Simulation summary

rhombohedral ZnPtF₆ (R3̄, rhombohedral)
functional: DFT-PBEsol
volume: 12.3 Å³ per atom
measured: volume 12.37 Å³/atom (diffraction)

trigonal BaCd₂P₂ (P3̄m1, trigonal), +3% biaxial strain in the (11-20) plane, other dimensions held
functional: DFT-PBEsol
calculated band gap: 0.47 eV
measured: unstrained BaCd2P2 (P-3m1): band gap 1.51 eV (extrapolated with Varshni's formula, for 0 K, by photoluminescence)